Benchmark for monoclinic InSe (C2/m)

Bulk modulus: calculated: optB88-vdW 26.49 GPa; PET-OMat-S+D3(BJ) (machine-learned potential) 26.38 GPa; PBE+D3(BJ) 33.37 GPa; rev-vdW-DF2 25.47 GPa; LDA 33.99 GPa; rVV10 28.51 GPa; r2SCAN+rVV10 31 GPa; PET-OMAD-S+D3(BJ) (machine-learned potential) 48.52 GPa; r2SCAN+D3(BJ) 28.8 GPa; PET-MAD-S 1.6+D3(BJ) (machine-learned potential) 29.13 GPa | measured: 44 GPa (equation-of-state fit)